Simulation summary

Crystal & Space group & Case & Theory & Remark & Result & measured \\
\hline
wurtzite InP & P63mc & (10-10) surface, 14.6 Å thin film & HSE06@PBE & - & calculated band gap 1.43 eV & InP (P63mc): band gap 1.42 eV (nanostructure, 300 K, photoluminescence) \\
YSc3AlInN6 & Pmm2 & - & PBEsol & - & mean electron effective mass 0.35 electron masses & - \\
orthorhombic Cs2Au2Br3Cl3 & Fmm2 & (110) surface, 4.0 Å thin film & PBE & doubtful: the k-mesh, or the interpolation on it, may be too coarse & calculated smallest direct gap 1.009 eV & - \\
monoclinic Ge2Si & C2/m & neutral Ge on the Si site (Ge_{Si}), +0.5% biaxial strain in the (001) plane (cubic {311}), 36-atom supercell, Ge-rich conditions & PET-OMat-S (machine-learned potential) & - & formation energy 0.05 eV & - \\
Sc3InGaN5 & R3m & - & HSEsol & doubtful: it includes the strain energy of another functional's geometry & energy of mixing from Sc3In2N5 and Sc3Ga2N5 in the R-3m structure 11.67 meV/atom & - \\
hexagonal DyLaRu6BC3 & P-6m2 & - & r2SCAN+D3(BJ)-ATM & doubtful: the cell isn't fully relaxed & density of states within about 0.4 eV of the Fermi level 1.062 states/eV per atom; spin polarisation near the Fermi level -58.47 %; largest spin moment on one atom 4.905 μB & - \\
rhombohedral Sn2S3Te & R-3m & neutral Te-site vacancy (V_{Te}), 24-atom supercell & PBEsol & - & mean outward shift of the defect site's first shell of neighbours 0.079 Å; largest shift of a host atom 0.478 Å & - \\
trigonal Cd2HgSTe2 & P3m1 & Bi atom occupying a Te lattice site (Bi_{Te}) (next to 1 Cd and 3 Hg), 1 out of 8 & LDA & doubtful: the moment doesn't fit the electron count, so bands are partly filled on this k-mesh & net spin moment of the cell 0.640 μB; largest spin moment on one atom 0.205 μB & - \\
B2 BeCo & - & Cu atom occupying a Be lattice site (Cu_{Be}), 1 out of 16 & PBEsol & doubtful & net spin moment of the cell 7.049 μB & - \\
Na4Ni2AlGaF14 & C2/m & - & PBEsol & not the ground state & highest zone-centre vibration of the computed cell 614.8 cm⁻¹; largest spin moment on one atom 1.644 μB; energy of mixing from Na2NiAlF7 and Na2NiGaF7 in the Imma structure -0.093 meV/atom & - \\
rocksalt HfN & - & (110) surface, 9.6 Å thin film & LDA (VWN) & doubtful: it includes the strain energy of another functional's geometry & surface energy 3.12 J/m² & - \\
Li3AgH4F8 & R-3m & - & PBEsol & - & elastic constant C44 7.51 GPa; energy of mixing from AgHF2 and LiHF2 in the R-3m structure 27.37 meV/atom & - \\
CaC2-type BaO2 & - & (110) surface, 10.7 Å thin film & PET-MAD-S 1.6+D3(BJ) (machine-learned potential) & - & surface energy 0.64 J/m² & - \\
orthorhombic K3Cl2Br & Immm & (001) surface, 13.8 Å thin film & PBE0@PBE & - & ionization potential 7.08 eV & - \\
Mg2ZnO3 & Immm & (010) surface, 8.5 Å film & PBEsol+D3(BJ) & - & electron affinity 2.38 eV & - \\
Mg2ZrO4 & Imma & La substituting for Zr, 1 in 4 & PBEsol & - & substitution energy 4.11 eV & - \\